Within r²SCAN, In2O in Pn-3m is found to have a density of states within about 0.2 eV of the Fermi level of 0.412 states/eV per atom, an elastic constant C11 of 86.70 GPa, an elastic constant C12 of 49.48 GPa and an elastic constant C44 of -6.13 GPa.

A sheet of Mo2SSe3 (-1.5% biaxial strain in its plane) was studied in r²SCAN (remark: doubtful), where its electron affinity equals 4.1 eV.

W2MoGe3Si3 in I4mm was studied in revTPSS, where its density of states within about 0.2 eV of the Fermi level equals 0.154 states/eV per atom.

Within PBEsol, AgCuAl2 in P-6m2 (-0.5% biaxial strain in the (0001) plane) is found to have a lowest optical phonon at the zone centre (negative if imaginary) of 73.05 cm⁻¹.

Ba2LaSbO6 in R-3 (-1% biaxial strain in the (0001) plane) was studied in PBE, where its lattice constant a equals 6.123 Å, its lattice constant c equals 15.11 Å, its density equals 6.408 g/cm³, its mean distance to the nearest neighbour equals 2.202 Å, its shortest distance from Ba to its first shell of neighbours equals 2.750 Å and its longest distance from Ba to its first shell of neighbours equals 2.750 Å.

InGaAl2Se6 in Cm (-1.2% biaxial strain in the (001) plane) was studied in PET-MAD-S 1.6+D3(BJ) (machine-learned potential), where its energy relative to the unstrained cell equals 2.055 meV/atom and its mean in-plane stress, positive in tension equals -1.023 GPa.

Experimentally, KCd13 (Fm-3c) has a = 13.79 Å. Within PBEsol, KCd13 in Fm-3c is found to have a lattice constant a of 13.71 Å, a density of 7.736 g/cm³ and a mean distance to the nearest neighbour of 2.936 Å.

Within WC, CaZrRh2In10 in Pmmm (-3.6% uniaxial strain along [001], other dimensions held) is found to have a density of states within about 0.4 eV of the Fermi level of 0.399 states/eV per atom.

HfZrC2 in P4/mmm was studied in r²SCAN, where its elastic constant C33 equals 503.6 GPa, its elastic constant C44 equals 177.6 GPa, its Poisson's ratio (Hill average) equals 0.196, its longitudinal speed of sound in a polycrystal equals 7.136 km/s, its transverse speed of sound in a polycrystal equals 4.388 km/s and its elastic Debye temperature equals 617.0 K.

wurtzite GaAs was studied in PBEsol+D3(BJ), where its lowest optical phonon at the zone centre (negative if imaginary) equals 52.29 cm⁻¹.

Within HSE06@PBE, BaPbZr2O6 in P4/mmm is found to have a calculated band gap of 4.9 eV.

Zn4Te2SSe in P1 was studied in Stillinger-Weber (force field), where its transverse speed of sound in a polycrystal equals 2.504 km/s and its elastic Debye temperature equals 285.9 K.

Within SevenNet-l3i5 (machine-learned potential), Hf3Ta3Al6C10 in P-3m1 is found to have a bulk modulus of 212 GPa.

HfWO5 in I4mm (at 12 GPa) was studied in LDA, where its calculated band gap equals 1.8 eV.

Experimentally, BaTiO3 (P4mm) has a highest zone-centre phonon of 515 cm⁻¹ (single crystal, Raman). BaTiO3 in Pm-3m was studied in LDA (remark: without LO-TO splitting), where its highest zone-center phonon frequency equals 481 cm⁻¹.

H2CdGeO4 in Pm was studied in PBEsol, where its calculated band gap equals 1.4 eV.

tetragonal PbTiO3 in P4mm (+3.6% biaxial strain in the (100) plane, other dimensions held) was studied in PBEsol, where its calculated band gap equals 1.7 eV.

V4Zn5 in I4/mmm (+1.6% biaxial strain in the (001) plane) was studied in PBEsol, where its density of states within about 0.2 eV of the Fermi level equals 0.645 states/eV per atom, its energy relative to the unstrained cell equals 1.847 meV/atom and its mean in-plane stress, positive in tension equals 2.039 GPa.

In6P5As in C222 (-1.6% biaxial strain in the (001) plane) was studied in PBE, where its energy relative to the unstrained cell equals 3.676 meV/atom and its mean in-plane stress, positive in tension equals -1.383 GPa.

Within r²SCAN, LuOs2Si2 in I4/mmm (+3% biaxial strain in the (100) plane, other dimensions held) is found to have a density of states within about 0.2 eV of the Fermi level of 0.560 states/eV per atom, an energy relative to the unstrained cell of 35.63 meV/atom and a mean in-plane stress, positive in tension of 10.91 GPa.

Within LDA, cubic BaZrO3 in Pm-3m (+1.6% uniaxial strain along [111], other dimensions held) is found to have a mean distance to the nearest neighbour of 2.262 Å, a shortest distance from Zr to its first shell of neighbours of 2.092 Å and a longest distance from Zr to its first shell of neighbours of 2.092 Å.

LuAlTa2O8 in P2 was studied in MACE-MPA-0 (machine-learned potential), where its shear modulus (Hill average) equals 63.51 GPa, its Young's modulus (Hill average) equals 170.6 GPa, its Poisson's ratio (Hill average) equals 0.344, its longitudinal speed of sound in a polycrystal equals 5.670 km/s, its transverse speed of sound in a polycrystal equals 2.768 km/s and its elastic Debye temperature equals 409.5 K.

Within r²SCAN, TlTiOSe in Pmm2 is found to have a net magnetic moment of 0.1 μB per atom.

TaNb5N6 in Imm2 was studied in SevenNet-0 (machine-learned potential), where its shear modulus (Hill average) equals 152.5 GPa, its Young's modulus (Hill average) equals 395.2 GPa, its Poisson's ratio (Hill average) equals 0.295, its longitudinal speed of sound in a polycrystal equals 7.589 km/s, its transverse speed of sound in a polycrystal equals 4.090 km/s and its elastic Debye temperature equals 609.9 K.

Within revPBE, Y2ZnO4 in R3m is found to have a hole mass (harmonic mean over directions) of 2.617 m_e.

Within PBEsol+U, CaPbTi2O6 in P4/mmm (at 2 GPa) is found to have a volume of 12 Å³ per atom.

SnGe2Te2Se in P1 was studied in HSE06@PBE, where its calculated smallest direct gap equals 0.557 eV.

Within HSE06@PBE, Mo2S3Se in Pmn21 (-3% biaxial strain in the (010) plane) is found to have a calculated smallest direct gap of 1.445 eV.

Within HSEsol, CsAgF2 in P4/mmm is found to have a calculated smallest direct gap of 3.590 eV.

Within PBE+D3(BJ), Al2AsSb in R3m (+1.5% biaxial strain in the (0001) plane) (remark: without LO-TO splitting) is found to have a highest zone-center phonon frequency of 356 cm⁻¹.

Within PBE, W6Mn6B in Fd-3m is found to have a formation energy of -0.1 eV per atom.

A freestanding sheet of TiSTe (-1.5% uniaxial strain in its plane, at right angles to a shortest lattice vector) was studied in revPBE, where its work function equals 5.0 eV.